First-principles data

r²SCAN+U run on calcite-type MnCO3 finished: magnetic moment = 0.00 μB/atom
G₀W₀@r²SCAN run on orthorhombic As2 Hf3 (Pnma) finished: narrowing of the bands at the Fermi level by G0W0 from r2SCAN = 1 %, occupied bandwidth by G0W0 from r2SCAN = 7.08 eV, quasiparticle weight Z at the Fermi level by G0W0 from r2SCAN = 0.722
HSE06 run on tetragonal O9 Sb2 Sr1 Ta2 (I4/mmm) finished: formation energy = -2.32 eV/atom
r²SCAN, with independent particles run on Fe3Se8 (R-3), gap: HSE06 finished: thickness for an optical density of 3 at 193 nm = 76 nm, film's refractive index n at 193 nm = 1.96, film's extinction coefficient k at 193 nm = 1.40
r2SCAN run on SrRh2Ga2 (Fddd), (111) surface finished: work function = 3.15 eV
Boltzmann equation in r²SCAN run on Ga3AlN4 (Pmn21), temperature: 300 finished: mean lattice thermal conductivity in r2SCAN at 300 K = 132.0 W/(m K), lattice thermal conductivity in its worst direction at 300 K by the Boltzmann equation in r2SCAN = 128.52 W/(m K), ratio of the best direction's lattice thermal conductivity to the worst's at 300 K by the Boltzmann equation in r2SCAN = 1.04, mean width of the phonons, as a share of their frequency, at 300 K by the Boltzmann equation in r2SCAN = 0.30 %, share of the lattice thermal conductivity that is tunnelling between modes at 300 K by the Boltzmann equation in r2SCAN = 0.00 %
r2SCAN run on cubic Al1 La3 O1 (Pm-3m) finished: width of the hyperbolic range of photon energy = 0.00 eV, chroma C* = 3, lightness L* = 82.5, redness a* = 3, yellowness b* = 0.0, least plasma energy over polarisations = 3.86 eV
r2SCAN run on hexagonal B2 Ir3 Sc1 (P-62m) finished: formation energy = -0.69 eV/atom
an optimally tuned hybrid (PBE-based) run on ScO2 (C2/m) finished: calculated excess of the least direct gap over the band gap, by the optimally tuned hybrid = 0.15 eV, tuned share of exact exchange at short range = 25.6 %, spread of the Wannier function that it's tuned on = 1.13 Å²
r2SCAN run on orthorhombic Co6 Fe5 Mn1(101) surface (Immm) finished: work function = 4.26 eV
r²SCAN+rVV10 run on Bi2CuO4 (P4/ncc), (001) surface finished: ionization potential = 4.91 eV
r2SCAN run on orthorhombic S3 Sc4 (Cmmm) finished: bulk modulus = 93 GPa
PBEsol run on tetragonal La5 Na1 Te8 (I-4) finished: bulk modulus = 51 GPa
r²SCAN+rVV10 run on orthorhombic Bi1 La1 Te1(101) surface (Pnma) finished: surface energy = 0.77 J/m2
r²SCAN+rVV10 run on rhombohedral Ba1 Se8 Ti4 (R-3m) finished: shear modulus = 22 GPa, Young's modulus = 56 GPa
r²SCAN+U with independent particles and r²SCAN+U's gap, where absorption reaches 1 per μm run on trigonal As1 Ni1 O3 (P-31m) (remark: by direct transitions alone, 0.68 eV above the indirect gap) finished: photon energy at which absorption reaches 1 per μm = 3.09 eV
Boltzmann equation in the hybrid HSE06, with Li's mass set to 100 run on LiCa2FeN2 (P42/mnm), temperature: 300, mass of: Li, mass: 100.0 finished: mean width of the phonons, as a share of their frequency, at 300 K by the Boltzmann equation in HSE06, with one element's mass changed = 1.67 %, share of the lattice thermal conductivity that is tunnelling between modes at 300 K by the Boltzmann equation in HSE06, with one element's mass changed = 4.90 %, share of the heat-carrying phonons' scattering that is by four-phonon collisions at 300 K by the Boltzmann equation in HSE06, with one element's mass changed = 7.1 %, free path beyond which half of the heat is carried at 300 K by the Boltzmann equation in HSE06, with one element's mass changed = 12.2 nm
r2SCAN run on Ba3Ag3In (Cmcm), (010) surface finished: surface energy = 0.54 J/m2
Meep, on r²SCAN+rVV10 with the gap of HSE06 run on monoclinic Cs2 N2 Tb6 Te7 (C2/m) finished: wire-grid extinction ratio at 193 nm = 26.8 dB, wire-grid transmittance at 193 nm = 28 %
r²SCAN, from the optical spectrum run on monoclinic Ba3 Cu1 Zn3 (C2/m) finished: plasma energy of the free electrons = 2.23 eV
r2SCAN run on rhombohedral Mo1 O6 V3(10-14) surface (R3) finished: surface energy = 1.74 J/m2
HSE06 run on Mg2CdZnS4 (I-42m) finished: calculated band gap = 3.51 eV
anisotropic Eliashberg theory in r²SCAN run on rock-salt InTe finished: superconducting temperature by anisotropic Eliashberg theory in r2SCAN = 3.4 K [experimental value: superconducting temperature 3.51 K (by magnetisation, on a polycrystal)]
r2SCAN run on hexagonal Al1 Pt1 V1(11-20) surface (P63/mmc) finished: work function = 4.72 eV